PtₓHf₁₋ₓSe₂ (x = 0.762) in P-3m1, #164, configurationally random alloy | r2SCAN+rVV10 | V/N 22.9 Å^3/atom
Nb2S9 in P-1 | r2SCAN+rVV10 | V/N 22.4 Å^3/atom
Zr₈Co₂N in C2/m, #12 | r²SCAN | V/N 18.9 Å^3/atom
V₅P₃ in P6₃/mcm, #193 | r²SCAN | V/N 12.4 Å^3/atom
Y0.75In0.25TaO4 in P2/c, random alloy | r²SCAN | V/N 12.4 Å^3/atom
Cu2MgMn3O8 in P4332 | r²SCAN | V/N 10.0 Å^3/atom
Cu₁₋ₓRhₓ (x = 0.254) in Fm-3m, #225, configurationally random alloy | r²SCAN | V/N 12.2 Å^3/atom
GeSb₂Te₄ (GST-124) in R3m, #160 | r2SCAN+rVV10 | V/N 31.5 Å^3/atom
SrV2(P2O7)2 in P-1 | r2SCAN+U | V/N 12.3 Å^3/atom
Si0.633Tc0.367C in F-43m, random alloy | r²SCAN | V/N 11.1 Å^3/atom
TiNb₂O₇ (titanium niobate) in Cm, #8 | r²SCAN | V/N 13.4 Å^3/atom
RuSi0.733Zr0.267 in Pm-3m, random alloy | r²SCAN | V/N 13.7 Å^3/atom
CuInₓSc₁₋ₓO₂ (x = 0.367) in R-3m, #166, configurationally random alloy | r²SCAN | V/N 13.1 Å^3/atom
BaMn₃(PO₄)₃ in Imma, #74 | r²SCAN | V/N 12.8 Å^3/atom; vs experimental value: volume 12.76 Å³/atom (296 K, diffraction)
MnₓZn₁₋ₓPd (x = 0.25) in P4/mmm, #123, configurationally random alloy | r²SCAN | V/N 14.2 Å^3/atom
Ba2Ag in Pnma | r2SCAN+rVV10 | V/N 45.2 Å^3/atom
CuSn₂As₃ in Cc, #9 | r2SCAN+rVV10 | V/N 25.2 Å^3/atom
HfTaSe₄ in P2/m, #10 | r2SCAN+rVV10 | V/N 24.1 Å^3/atom
M'-LuTaO4 in P2/c | r²SCAN | V/N 11.9 Å^3/atom; vs experimental value: volume 11.92 Å³/atom (diffraction)
AlNbₓTa₁₋ₓO₄ (x = 0.65) in C2/m, #12, configurationally random alloy | r²SCAN | V/N 11.8 Å^3/atom
NiPtF₆ in R-3, #148 | r2SCAN+U | V/N 12.0 Å^3/atom; vs experimental value: volume 12.00 Å³/atom (diffraction)
V0.5Ti0.5B2 in P6/mmm, random alloy | r²SCAN | V/N 8.1 Å^3/atom
NbNiₓCr₁₋ₓP (x = 0.25) in Pnma, #62, configurationally random alloy | r²SCAN | V/N 13.4 Å^3/atom
CdₓMg₁₋ₓSe (x = 0.114) in P6₃mc, #186, configurationally random alloy | r2SCAN+rVV10 | V/N 26.3 Å^3/atom
AgPtF₅ in C2/c, #15 | r²SCAN | V/N 15.7 Å^3/atom
C₆H₆Cl₂KNO₃S in P2₁/c, #14 | r2SCAN+rVV10 | V/N 12.3 Å^3/atom; vs experimental value: volume 13.06 Å³/atom (293 K, diffraction)
MgTi2(PO4)3 in R-3c | r²SCAN | V/N 12.1 Å^3/atom
LuₓBi₁₋ₓVO₄ (x = 0.65) in I4₁/a, #88, configurationally random alloy | r²SCAN | V/N 11.8 Å^3/atom
(MgₓNi₁₋ₓ)₂Si (x = 0.881) in Fm-3m, #225, configurationally random alloy | r²SCAN (remark: The cell didn't keep the structure that is given, since its atoms moved up to 1.0 Å from their sites, so its values are those of a distorted form) | V/N 20.0 Å^3/atom
Mg₇Al₂₂O₄₀ in Cm, #8 | r²SCAN | V/N 9.4 Å^3/atom
Y₄Al₂O₉ (yttrium aluminium monoclinic) in P2₁/c, #14 | r²SCAN | V/N 13.6 Å^3/atom; vs experimental value: volume 13.60 Å³/atom (293 K, diffraction)
CaMn₃Cl₈ in R-3m, #166 | r2SCAN+U+rVV10 | V/N 24.0 Å^3/atom